| Crystal | Symmetry | System | measured | Method | Result |
|---|---|---|---|---|---|
| PdPtAuSn | I-4m2, tetragonal | - | - | r2SCAN | closest Pd–Au contact distance 2.85 angstrom; closest Pd–Sn contact distance 2.85 angstrom; closest Pt–Au contact distance 2.85 angstrom |
| Ac2HfO2N2 | I4/mmm, tetragonal | - | - | r2SCAN with spin–orbit coupling | VB spin splitting 0.00 meV; valence-band spin-splitting constant 0.00 eV Å; spin splitting of the conduction band 0.00 meV; conduction band spin splitting parameter α_c 0.00 eV Å |
| SrIr4In6 | I-42m, tetragonal | - | - | r2SCAN | avg. Bader charge (Sr) 1.39 e; avg. Bader charge (Ir) -1.12 e; avg. Bader charge (In) 0.52 e |
| CuTaTe2 | P21/m, monoclinic | - | - | r2SCAN | ε″ (interband, 0.5 eV) 16; ε″ (interband, 0.75 eV) 9.9; ε″ (interband, 1 eV) 6.1; ε″ (interband, 1.25 eV) 7.5; ε″ (interband, 1.5 eV) 7.9; ε″ (interband, 2 eV) 8.4 |
| Ra(PF6)2 | P1, triclinic | - | - | r2SCAN+rVV10 | m*_h,b 6.6 m0 |
| Rb12PuO7 | R-3, rhombohedral | - | - | r2SCAN+rVV10 | N(E_F) with SOC 0.10 per eV per atom |
| SrRuO3 (SRO) | Cmmm, orthorhombic | - | SrRuO3 (Pnma): ordered moment 1.4 μB (for Ru, neutron powder diffraction) | HSE06 | size of the largest magnetic moment inside any ruthenium atomic sphere 0.74 Bohr magnetons; size of the largest magnetic moment inside any oxygen atomic sphere 0.24 Bohr magnetons |
| KBa2IrO4 | I4/mmm, tetragonal | - | - | r2SCAN shifted to the HSE06 gap | index of refraction at 589 nm for light polarized perpendicular to the c-axis 2.22; refractive index n_c at 589 nm 2.05 |
| La12Ru6Bi | Im-3, cubic | - | - | r2SCAN | avg. Bader charge (La) 0.94 e; avg. Bader charge (Ru) -1.51 e; avg. Bader charge (Bi) -1.64 e |
| Sc4RhPt2Zn | R-3m, rhombohedral | - | - | r2SCAN | spectral width of the hyperbolic regime 0.00 eV; average interband contribution to Im(ε) in the 800–2500 nm range 35 |
| SrHgCl6 | P-1 | - | - | r2SCAN+rVV10 | E_form -1.4 eV per atom |
| CuInS2 (copper indium sulfide) | R3m, rhombohedral | - | - | r2SCAN | electronic DOS at the Fermi energy 0.089 per eV per atom |
| CoAuZn6 | P4/mmm, tetragonal | - | - | r2SCAN | total magnetic moment per atom 0.0 Bohr magnetons per atom |
| V2Pd5Pt5 | C2/m | - | - | r2SCAN | E_form -0.3 eV per atom |
| TiCoRhGa | F-43m | - | - | r2SCAN | total magnetic moment per atom 0.0 Bohr magnetons per atom |
| Ti2ON | P4/mmm, tetragonal | - | - | r2SCAN | lightness in the CIE L*a*b* color space 94; a* (CIELAB colour) 0.00; CIELAB b* 8; CIE 1976 a,b chroma 8 |
| K5V2S6 | C2/c, monoclinic | - | - | r2SCAN+rVV10 | closest V–S contact distance 2.19 angstrom; closest K–S contact distance 3.06 angstrom |
| CePdIn | P-62m, hexagonal | - | - | r2SCAN | electronic DOS at the Fermi energy 1.13 per eV per atom |
| SrPt5As2 | Immm, orthorhombic | - | - | r2SCAN | free-carrier plasma frequency 3.07 eV; v_F,rms 3.17 ×10⁵ m/s; product of resistivity and mean free path 18.6 ×10⁻¹⁶ Ω m²; lowest plasma frequency ω_p 2.91 eV; Drude plasma energy (maximum over directions) 3.35 eV; product of resistivity and electron mean free path along the most favourable axis 16.7 ×10⁻¹⁶ Ω m² |
| SrMg3Ir | Pm-3m, cubic | 193Ir Mössbauer spectrum | - | r2SCAN | Ir Mössbauer isomer shift with respect to iridium metal 0.94 mm/s; electric quadrupole splitting at the iridium nucleus 0.00 mm/s |
| Ba3RhZn | Pmmn, orthorhombic | - | - | r2SCAN+rVV10 | ρλ figure of merit along the worst transport axis 35.7 ×10⁻¹⁶ Ω m² |
| Ba2Pd3AuSn4 | P-4m2, tetragonal | - | - | r2SCAN | avg. Bader charge (Ba) 1.29 e; avg. Bader charge (Pd) -0.82 e; avg. Bader charge (Au) -0.90 e; avg. Bader charge (Sn) 0.20 e |
| Sr4Ag2N | I4/mmm | - | - | r2SCAN | theoretical energy gap 0.0 eV |
| La4Ni2C5 | Pmm2, orthorhombic | - | - | r2SCAN | free-carrier plasma frequency 2.11 eV; v_F,rms 2.56 ×10⁵ m/s; product of resistivity and mean free path 29.9 ×10⁻¹⁶ Ω m²; lowest plasma frequency ω_p 1.67 eV; Drude plasma energy (maximum over directions) 2.60 eV; product of resistivity and electron mean free path along the most favourable axis 19.7 ×10⁻¹⁶ Ω m² |